Calculated properties

DFT (PBEsol) run on M'-yttrium tantalate, +2.4% equibiaxial strain in (001), other strain components zero finished: mean distance to the nearest neighbour = 1.992 Å, shortest distance from Y to its first shell of neighbours = 2.275 Å, longest distance from Y to its first shell of neighbours = 2.643 Å
DFT (PBEsol) run on tin(IV) selenide in P6_222 finished: volume = 42 Å³ per atom [observed: SnSe2 (P-3m1): volume = 25.64 Å³/atom (diffraction)]
r2SCAN meta-GGA run on Al1 N1 O4 in P3_121, under +4.5% shear between [0001] and [1-100] (remark: doubtful) finished: hole mass (harmonic mean over directions) = 5.910 m_e
PET-OMAD-S+D3(BJ) (machine-learned potential) run on Ge1 N8 Sn5 in Pm finished: volume = 15 Å³ per atom
PET-OMAD-S (machine-learned potential) run on S1 Se1 Te1 Zn3 in Imm2 finished: shear modulus (Hill average) = 26.47 GPa, Young's modulus (Hill average) = 69.29 GPa, Poisson's ratio (Hill average) = 0.309, longitudinal speed of sound in a polycrystal = 4.283 km/s, transverse speed of sound in a polycrystal = 2.251 km/s, elastic Debye temperature = 263.4 K
PBEsol+U run on zinc(II) oxide finished: lowest optical phonon at the zone centre (negative if imaginary) = 97.45 cm⁻¹
DFT-LDA run on FeCo2Ni3 in P2/m finished: formation energy = 0.0 eV per atom
PBE+D3(BJ) run on ZnGeN2 in P-6m2 finished: lowest optical phonon at the zone centre (negative if imaginary) = -222.5 cm⁻¹
SevenNet-0 (machine-learned potential) run on Al1 La2 O6 Ru1 in P4/mmm finished: volume = 12 Å³ per atom
PET-MAD-S 1.6 (machine-learned potential) run on GeSi11 in Cm, +3.6% biaxial strain in the (001) plane, other dimensions held finished: energy relative to the unstrained cell = 31.40 meV/atom, mean in-plane stress, positive in tension = 6.403 GPa
WC run on AlTaO4 in I-4m2 (remark: doubtful) finished: mean electron effective mass = 0.55 electron masses
DFT (PBEsol) run on Ba1 Li2 O7 Ta2 in I4/mmm, uniaxial strain ∥ [110]: +1.5%, transverse dimensions constant finished: mean electron effective mass = 0.42 electron masses
DFT-LDA run on Al1 Be1 in P-6m2 finished: volume = 12 Å³ per atom
DFT (PBE) run on Hf1 N2 W1 in P-6m2, +1% isotropic strain within the (10-10) plane finished: density of states within about 0.2 eV of the Fermi level = 0.157 states/eV per atom, mean Fermi velocity = 2.881 10⁵ m/s
DFT (PBEsol) run on KLiTa2O6 in C2 finished: lattice constant a = 5.269 Å, lattice constant b = 9.539 Å, lattice constant c = 5.482 Å, density = 6.075 g/cm³, mean distance to the nearest neighbour = 2.039 Å, β of the conventional cell = 91.15 °
DFT (PBE) run on Cd1 O2 Zn1 in P3m1 finished: formation energy = -1.2 eV per atom
r2SCAN+rVV10 run on S2 Te2 V1 W1 in P3m1, +3% isotropic strain within the (0001) plane finished: net magnetic moment = 0.2 μB per atom
DFT (PBE) run on 4H-zinc(II) sulfide, +1.6% isotropic strain within the (0001) plane (remark: without LO-TO splitting) finished: highest zone-center phonon frequency = 319 cm⁻¹ [observed: unstrained ZnS (F-43m): highest zone-centre phonon = 276.9 cm⁻¹ (inelastic neutron scattering at room temperature)]
PET-OMat-S (machine-learned potential) run on Ag1 Al1 Cu1 in P3m1 finished: elastic constant C44 = 32.94 GPa, Poisson's ratio (Hill average) = 0.364, longitudinal speed of sound in a polycrystal = 4.551 km/s, transverse speed of sound in a polycrystal = 2.104 km/s, elastic Debye temperature = 285.3 K
PBE0 run on rock salt calcium sulphide in Fm-3m, +1.5% equibiaxial strain in (001), other strain components zero finished: calculated band gap = 4.2 eV [observed: unstrained CaS (Fm-3m): band gap = 4.4 eV]
SCAN run on strontium aluminum tantalate in P4/mmm finished: calculated smallest direct gap = 1.990 eV
DFT (PBE) run on Ge3 Ni4 Si1 in Pm, +1.6% isotropic strain within the (010) plane finished: density of states within about 0.2 eV of the Fermi level = 0.343 states/eV per atom, mean in-plane stress, positive in tension = 1.874 GPa
PBE0@PBE run on F3 P3 Y4 in P2/m finished: calculated smallest direct gap = 1.438 eV
DFT-LDA run on L12 MnZn3 in Pm-3m, with the lattice vectors of TiZn3 finished: density of states within about 0.2 eV of the Fermi level = 0.620 states/eV per atom, mean Fermi velocity = 4.770 10⁵ m/s, spin polarisation near the Fermi level = -30.72 %, largest spin moment on one atom = 2.848 μB [observed: unstrained MnZn3 (α): ordered moment = 2.5 μB (for Mn, neutron diffraction)]